DFT results

According to vdW-DF3-opt2, hexagonal ScAl2B6 (P6/mmm) has a density of states within about 0.2 eV of the Fermi level of 0.181 states/eV per atom.

According to MACE-MPA-0+D3(BJ) (machine-learned potential), SnH4 (I-43m) has a formation energy of 0.19 eV per atom.

According to HSEsol, trigonal Pb3Zn3Se5Te (P3m1) has a theoretical band gap of 0.79 eV.

According to MS-B86bl, cubic K2SrPbI6 (Fm-3m) (lattice fixed to that of K2CaPbI6) has a mean electron effective mass of 0.35 electron masses.

At the DFT-PBEsol level, monoclinic Ag5Zn3 (P2/m) shows a density of states within about 0.2 eV of the Fermi level of 0.243 states/eV per atom, a shear modulus (Hill average) of 32.91 GPa, a Young's modulus (Hill average) of 90.07 GPa, a Poisson's ratio (Hill average) of 0.368, a longitudinal speed of sound in a polycrystal of 4.015 km/s and a transverse speed of sound in a polycrystal of 1.832 km/s.

At the DFT-HSE06 level, orthorhombic Nb3GeN (Cmcm) shows a theoretical band gap of 0.00 eV.

At the DFT-HSE06 level, tetragonal FePdMg2N (P4/mmm) shows a net magnetic moment of 0.61 μB per atom.

At the DFT-r2SCAN level, hexagonal SrNiO3 (P6_3mc) (biaxial ε_∥ = -0.75%, (11-20) plane) shows a theoretical band gap of 1.63 eV.

At the DFT-HSE06 level, orthorhombic CdSnCu2O4 (Pmm2) (remark: doubtful) shows a theoretical band gap of 0.46 eV.

According to DFT-HSE06, RhPt8 (I4/mmm) has a density of states within about 0.2 eV of the Fermi level of 1.435 states/eV per atom.

At the PET-OMat-S (machine-learned potential) level, trigonal TiHfTaSe6 (P3m1) (remark: doubtful: it includes the strain energy of another functional's geometry) shows a formation energy of -1.05 eV per atom.

According to GW (G0W0 from HSE06), monoclinic C10H10Cl4N2Pt (C2/m) has a theoretical band gap of 3.31 eV.

At the DFT-r2SCAN level, rhombohedral Ge3Si4C3 (R3m) shows a volume of 14.6 Å³ per atom.

At the DFT (LDA) level, trigonal PbMgS2 (P3m1) (under 2 GPa pressure) shows a mean electron effective mass of 0.46 electron masses.

At the SevenNet-0 (machine-learned potential) level, triclinic Ag4Tl4S6TeSe (P1) (uniaxially strained by +1.2% along [001]) shows an energy relative to the unstrained cell of 0.212 meV/atom and a uniaxial stress, positive in tension of 0.205 GPa.

Measurements on unstrained PdCu3 (Fm-3m) find a band gap of 0 eV (a metal, no gap). At the DFT-HSE06 level, L12 PdCu3 (Pm-3m) (uniaxially strained by -1% along [111]) shows a theoretical band gap of 0.00 eV.

At the rev-vdW-DF2 level, orthorhombic In2Te5 (Cmc2_1) shows a mean electron effective mass of 0.26 electron masses.

Measurements on unstrained V2MoO8 (Cmm2) find a volume of 13.18 Å³/atom (diffraction). According to PET-OMAD-S (machine-learned potential), orthorhombic V2MoO8 (Cmm2) (biaxial ε_∥ = +2%, (010) plane) has a volume of 13.3 Å³ per atom.

According to HISS, rhombohedral CdLa2MnO6 (R3) (ordered, space group R3, 43% unlike pairs) (remark: doubtful: it includes the strain energy of another functional's geometry) has an energy relative to the R-3 order of 90.09 meV/atom.

At the MACE-MPA-0 (machine-learned potential) level, tetragonal HfAg5 (P4/mmm) shows a formation energy of 0.02 eV per atom.

At the SevenNet-l3i5 (machine-learned potential) level, monoclinic IrNiFe2Ag3 (Cm) shows a volume of 14.9 Å³ per atom.

At the DFT-HSE06 level, cubic MoCr4Al (F-43m) (uniaxially strained by -0.75% along [110]) shows a volume of 12.4 Å³ per atom.

At the optB88-vdW+U+SOC level, tetragonal Gd2AgZn (P4/mmm) (biaxial ε_∥ = +1%, (001) plane) shows a net magnetic moment of 3.70 μB per atom.

According to MACE-MPA-0 (machine-learned potential), cubic Rb3TaTe4 (I-43m) has a volume of 44.2 Å³ per atom.